First-principles data

| Crystal | Space group | Case | Method | Remark | Result | lab value |
|---|---|---|---|---|---|---|
| LiSn2Te3 | P-3m1 | - | r2SCAN+rVV10 | - | K$_0$ 39 GPa | - |
| yttrium oxide bromide | P4/nmm | - | r2SCAN+U ΔSCF, scaled to measurement | - | estimated E$_{abs}$ (Ce³⁺, lowest 4f→5d) 3.42 eV | - |
| Ba$_8$Ta$_{14}$WTcO$_{48}$ | C2 | - | DFT-r2SCAN | the magnetic order is undecided | magnetic moment per atom 0.04 μB/atom | - |
| Rb$_2$ZnBeFeTe$_4$ | C2/c | - | r2SCAN+rVV10 | - | weighted surface energy of the Wulff shape 0.36 J/m2; surface area fraction of the dominant form on the equilibrium crystal shape 34 %; equilibrium morphology flatness 1.05; elongation of the Wulff shape 1.05; Wadell sphericity of the Wulff polyhedron 0.92; energy of formation for a particle 5 nanometres in size -0.602 eV per atom | - |
| Al$_3$VO$_6$ | P2$_1$/m | - | r2SCAN+U | - | K$_0$ 196 GPa | - |
| β-uranyl sulphate | - | - | DFT-r2SCAN | - | crystallographic density D$_x$ 4.72 g cm⁻³; energy relative to the most stable decomposition products 27 meV atom⁻¹; E$_{coh}$ 5.52 eV per atom | UO2(SO4) (phase not stated): density = 5.24 g/cm³ |
| MgZnAl2GeTe3 | Pmc21 | - | HSE06 with spin-orbit coupling where it matters, at 300 K | - | m*$_{DOS}$,h (HSE06) 0.73 m_0 | - |
| MgV$_2$F$_{12}$ | P$\bar{3}$ | - | r2SCAN+U+rVV10 | - | crystallographic density D$_x$ 3.28 g cm⁻³; energy relative to the most stable decomposition products -24 meV atom⁻¹ | - |
| Ag$_5$Fe$_4$Ga$_3$Se$_{12}$ | I$\bar{4}$ | pH: 7 | a Pourbaix diagram (r2SCAN, with tabulated energies of ions and oxides) | - | energy above the Pourbaix hull at pH = 7 and E = −0.8 V 0.620 eV per atom; dissolved plus gaseous atom fraction on an O- and H-free basis (pH = 7, E = −0.8 V) 50 %; PBR based on oxygen-containing solid products (pH 7, −0.8 V) 0.00 | - |
| tantalum dioxide fluoride | P4/mmm | - | DFT-r2SCAN | - | crystallographic density D$_x$ 6.45 g cm⁻³; energy relative to the most stable decomposition products 32 meV atom⁻¹; E$_{coh}$ 6.88 eV per atom | - |
| Gd2TiO5 | C2/c | - | DFT-HSE06 | - | magnetic moment per atom 0.00 μB/atom | - |
| Sc$_5$Te$_4$Se$_4$ | C2/m | - | r2SCAN+rVV10 | - | crystallographic density D$_x$ 4.94 g cm⁻³; E$_{coh}$ 4.79 eV per atom; N(E$_F$) 0.108 per eV per atom | - |